{"formula": "anatase (TiO₂)", "xc": "PBEsol", "remark": "without LO-TO splitting", "highest zone-center phonon frequency [cm-1]": 621, "observed": "highest zone-centre phonon 639 cm⁻¹ (anatase, powder, Raman)"}
{"formula": "InTa₃C", "sg": "Pm3̄m", "xc": "LDA", "remark": "without LO-TO splitting", "highest zone-center phonon frequency [cm-1]": 671}